{"compound": "hexagonal Ge2Sb2Te5", "method": "optB86b-vdW", "cell volume per atom [A^3/atom]": 30.0}
{"compound": "MgNi2Ga", "space_group": "Fm-3m", "method": "r²SCAN", "cell volume per atom [A^3/atom]": 12.5}
{"compound": "TiRhAs", "space_group": "Pnma, orthorhombic", "method": "r²SCAN+rVV10", "cell volume per atom [A^3/atom]": 14.8, "lab value": "volume 14.88 Å³/atom (diffraction)"}
{"compound": "ScCoSn", "space_group": "Pnma, orthorhombic", "method": "r²SCAN", "saturation magnetic polarisation J_s [T]": 0.00, "magnitude of the spin polarisation of the Fermi-level density of states [%]": 0.0, "E(lowest non-FM order) − E(FM) [meV per magnetic atom]": -63.8}
{"compound": "L12 HfAl3", "space_group": "Pm-3m, cubic", "method": "r²SCAN", "ρ(300 K) [μΩ·cm]": 8.2, "lab value": "HfAl3 (I4/mmm): resistivity 16.8 μΩ cm (293 K)"}
{"compound": "LuGaSeS", "space_group": "R3m, rhombohedral", "method": "r²SCAN", "volumetric mass density [g/cm3]": 6.05, "energy above the lowest-energy combination of other phases [meV per atom]": 168, "energy of cohesion [eV atom⁻¹]": 4.57}
{"compound": "LiPdTe", "space_group": "F-43m", "method": "isotropic Eliashberg theory in r²SCAN", "r2SCAN-based critical temperature within the isotropic Migdal–Eliashberg formalism [K]": 1.4}
{"compound": "NaTh2Se4S2", "space_group": "Immm, orthorhombic", "method": "r²SCAN+rVV10", "volumetric mass density [g/cm3]": 6.23, "energy above the lowest-energy combination of other phases [meV per atom]": 6, "energy of cohesion [eV atom⁻¹]": 5.14, "total density of states (TDOS) at E_F [per eV per atom]": 0.07}
{"compound": "RhGaAl2", "space_group": "P42/mnm, tetragonal", "method": "r²SCAN", "cell volume per atom [A^3/atom]": 17.0}
{"compound": "wolframite-type ZnWO4", "method": "r²SCAN", "net spin moment [μ_B/atom]": 0.00}
{"compound": "Li3SbS4", "space_group": "Pmn21", "method": "r²SCAN+rVV10", "net spin moment [μ_B/atom]": 0.00}
{"compound": "Tl4SnTe2Se", "space_group": "I4cm", "method": "HSE06 with spin-orbit coupling", "HSE06 conduction-band-edge Rashba constant [eV Å]": 0.08, "fraction of the CBM spin texture along a single axis (HSE06) [%]": 50, "overall proportion of CBM spin polarization along one axis from HSE06 [%]": 50, "HSE06 VBM valley splitting [meV]": 0.000, "E_g^dir − E_g (HSE06+SOC) [eV]": 0.00}
{"compound": "PdCuAl2", "space_group": "Fm-3m, cubic", "method": "r²SCANh", "net spin moment [μ_B/atom]": 0.00}
{"compound": "TlIn(BO3)2", "space_group": "R-3, rhombohedral", "method": "r²SCAN", "volumetric mass density [g/cm3]": 6.59, "energy above the lowest-energy combination of other phases [meV per atom]": -1, "energy of cohesion [eV atom⁻¹]": 5.39}
{"compound": "Bi12SiO20", "space_group": "I23, cubic", "method": "r²SCAN", "average electron effective mass [m0]": 0.84, "lab value": "electron mass 14 m_e (photocarrier kinetic response)"}
{"compound": "HgBC4N4", "space_group": "R-3, rhombohedral", "method": "r²SCAN", "net spin moment [μ_B/atom]": 0.00}